KIrTe₂ (R3̄m)
functional: r2SCAN+rVV10
mean atomic volume: 27.7 Å³ per atom

InPbBi (I4₁md)
functional: r2SCAN+rVV10
mean atomic volume: 30.1 Å³ per atom

brannerite-type CdV2O6 (C2/m)
functional: r2SCAN+D4
mean atomic volume: 11.8 Å³ per atom
experiment: volume 12.01 Å³/atom (diffraction)

Fe2Ni (I4/mmm)
functional: DFT-r2SCAN
mean atomic volume: 11.6 Å³ per atom

Y₂PaRu₂ (Immm)
functional: DFT-r2SCAN
mean atomic volume: 22.9 Å³ per atom

vanadium monohydride (VH) (Cccm)
functional: DFT-r2SCAN
mean atomic volume: 8.4 Å³ per atom

MgBeSi (F4̄3m)
functional: DFT-r2SCAN
mean atomic volume: 15.0 Å³ per atom

KCdGaAs2 (Pnma)
functional: HSE06+D3
mean atomic volume: 24.2 Å³ per atom